[PBE0] SiO2 (C2), -1% uniaxial strain along [010]: theoretical Eg (direct) = 8.311 eV; vs experimental value: unstrained SiO2 (P42/mnm): optical gap = 8.75 eV (single crystal, 290 K, optical absorption threshold)
[DFT (r2SCAN)] Al3Ta2C4 (P63/mmc), at 2.5 GPa: D(E) averaged from about 0.4 eV below to about 0.4 eV above EF = 0.129 states/eV per atom
[LAK] Pt4MgLi (P-6) (remark: doubtful: it includes the strain energy of another functional's geometry): formation enthalpy = -0.54 eV/atom
[DFT-LDA] Zr2PbBaO6 (Cm) (remark: doubtful: it includes the strain energy of another functional's geometry): formation enthalpy = -3.22 eV/atom